First-principles data

With WC, we obtain for MnCo [P6̄m2, hexagonal] an average DOS within approximately ±0.2 eV of the Fermi level of 1.271 states/eV per atom and a Fermi velocity averaged over the Fermi surface of 3.225 10⁵ m/s.

Calculations on a neutral Co vacancy in Ru2CoNiAl4 [R-3m] (32-atom cell, from the pure elements) with GGA-PBE (remark: doubtful: it includes the strain energy of another functional's geometry) yield a formation energy E_f of 1.50 eV.

Calculations on the (100) PdPtGeSi surface [Pmn2₁, orthorhombic] (5.4 Å thick film) with GGA-PBE yield a WF of 4.65 eV.

Calculations on MgZn₃O₄ [Cm, monoclinic] with HSE06@PBE yield a calculated largest E_g near the Fermi energy of 3.132 eV and a calculated highest occupied to lowest unoccupied eigenvalue gap of 3.132 eV. Experimentally, MgZn3O4 (alloy, P63mc) has a band gap of 3.83 eV (film, optical absorption).

Calculations on SiSn [F4̄3m, cubic] with HSE yield a calculated bandgap energy of 1.02 eV.

Calculations on the (11-20) surface of HgCdSTe [P3m1] (6.6 Å film) with r²SCAN yield a calculated bandgap energy of 1.67 eV.

Calculations on the (11-20) surface of BiSb [R3m] (4.5 Å film) with GGA-PBE yield a valence band maximum below the vacuum level of 4.34 eV.

With GGA-PBEsol, we obtain for a slab cut parallel to the (101̄0) plane of indium nitride (ca. 12 Å thick) a cell length a of 3.539 angstrom, a b-axis length of 5.716 angstrom, a mean nearest-neighbor separation of 2.110 angstrom and a distance between the outermost atomic planes of 10.25 angstrom.

With GGA-PBEsol, we obtain for a neutral tungsten-site vacancy (VW) (next to 2 Ge and 8 Si) in W₃Ge₂Si₄ [Fmm2, orthorhombic] (supercell size: 27 atoms) an average DOS within approximately ±0.4 eV of the Fermi level of 0.194 states/eV per atom.

Calculations on a neutral lead-site vacancy (VPb) (site 4 of 5) in Pb₅HfTi₄O₁₅ [Cm, monoclinic] (supercell size: 25 atoms) with GGA-PBEsol (remark: doubtful) yield a total spin moment per cell of 0.306 Bohr magnetons and a max. atomic spin moment m_s of 0.052 Bohr magnetons.

With GGA-PBEsol, we obtain for the (100) SnGeO₄ surface [I4̄m2, tetragonal] (3.9 Å thick film) an E_vac − E_CBM of 5.30 eV.

Calculations on TaMoS4 [P-6m2] with LDA (remark: doubtful) yield an average DOS within approximately ±0.4 eV of the Fermi level of 0.327 states/eV per atom.

With GGA-PBE, we obtain for Sb substituting for Ge in V6OsGe [Pm-3] (1 in 4) an average DOS within approximately ±0.4 eV of the Fermi level of 0.929 states/eV per atom.

Calculations on a phosphorus-on-selenium substitution (PSe) in germanium diselenide [P3̄m1, trigonal] (x_P = 25%) with LDA yield an average DOS within approximately ±0.4 eV of the Fermi level of 0.336 states/eV per atom.

Calculations on tin(IV) pyrophosphate [P1̄, triclinic] with GGA-PBE yield a calculated largest E_g near the Fermi energy of 3.889 eV and a calculated highest occupied to lowest unoccupied eigenvalue gap of 3.889 eV.

Calculations on TiCoCuAl [Pmm2, orthorhombic] with SevenNet-l3i5 (machine-learned potential) yield a volume per atom of 13.2 Å³/atom.

With SevenNet-l3i5+D3(BJ) (machine-learned potential), we obtain for KAuO2 [P21/c] an elastic-constant Debye temperature T_D of 232.9 K.

With revTPSS, we obtain for a platinum-on-iridium substitution (PtIr) in C15 CaIr₂ [Fd3̄m, cubic] (1/16 substitution) an average DOS within approximately ±0.4 eV of the Fermi level of 0.804 states/eV per atom.

Calculations on a lead-on-barium substitution (PbBa) in barium iron niobate [P4/mmm, tetragonal] (1/6 substitution) with GGA-PBEsol (remark: not the ground state) yield a cell length a of 3.982 angstrom, a c of 8.170 angstrom, a mean dopant–neighbour distance over the 12 closest atoms of 2.870 angstrom and a lattice volume change on a per-atom basis of -0.573 %.

Calculations on a (100) film of CrO2 (about 9 Å thick, with S for the outermost O) with GGA-PBEsol yield a WF of 5.73 eV.

With GGA-PBE, we obtain for a neutral S vacancy in a sheet of HfS2 (36-atom cell, Hf-rich) a formation energy E_f of 0.96 eV.

With r2SCAN+D3(BJ), we obtain for a nitrogen-on-oxygen substitution (NO) (site 3 of 4) in titanium orthosilicate [P2₁, monoclinic] (x_N = 4.17%) a total spin moment per cell of 1 Bohr magnetons and a max. atomic spin moment m_s of 0.546 Bohr magnetons.

With PW91, we obtain for a sheet of In2SeS [P63mc] (2 layers) (remark: doubtful) a valence band maximum below the vacuum level of 5.80 eV.

Calculations on a silicon-on-gallium substitution (SiGa) (site 2 of 2) in InGa₂AlO₆ [R3, rhombohedral] (1/8 substitution) with GGA-PBE yield a cell length a of 5.104 angstrom, a c of 13.93 angstrom, a mean dopant–neighbour distance over the 6 closest atoms of 1.838 angstrom and a lattice volume change on a per-atom basis of 0.203 %.

With GGA-PBEsol, we obtain for a neutral silicon-site vacancy (VSi) in Co₂NiRuSi₈ [Fmmm, orthorhombic] (supercell size: 24 atoms) an average outward displacement of the defect's nearest neighbors of -0.015 angstrom and a largest atomic shift in the host crystal of 0.191 angstrom.

Calculations on Hf₂ScN₃ [Immm, orthorhombic] with GGA-PBEsol yield a theoretical density of 10.93 g cm⁻³, a mean nearest-neighbor separation of 2.233 angstrom, a cell length a of 3.169 angstrom, a b-axis length of 4.475 angstrom, a c of 9.509 angstrom and a mean interatomic distance between hafnium and its 6 nearest neighbouring atoms of 2.236 angstrom.

With LDA, we obtain for the (110) B20 nickel monosilicide surface [P2₁3, cubic] (9.6 Å thick film) (remark: doubtful: it includes the strain energy of another functional's geometry) a specific surface energy of 1.39 J/m².

Calculations on YLuSe₂F₂ [R3̄m, rhombohedral] with PBEsol0 yield a calculated largest E_g near the Fermi energy of 3.323 eV and a calculated highest occupied to lowest unoccupied eigenvalue gap of 3.323 eV.

Calculations on a neutral tungsten-site vacancy (VW) in WSeTe [P6₃mc, hexagonal] (24 atoms per supercell, pure elements as reference) with r2SCAN+D3(BJ) yield a formation energy E_f of 3.25 eV.

With PET-MAD-S 1.6 (machine-learned potential), we obtain for the (101̄0) ZrTi₂N₃ surface [P3̄m1, trigonal] (10.6 Å thick film) a specific surface energy of 2.79 J/m².

With mBJ, we obtain for Ba₂SrPbSn₄O₁₂ [I4/mmm, tetragonal] a calculated bandgap energy of 2.50 eV.

With GGA-PBEsol, we obtain for the (112̄0) PbGeCSi surface [R3m, rhombohedral] (7.7 Å thick film) a WF of 4.25 eV.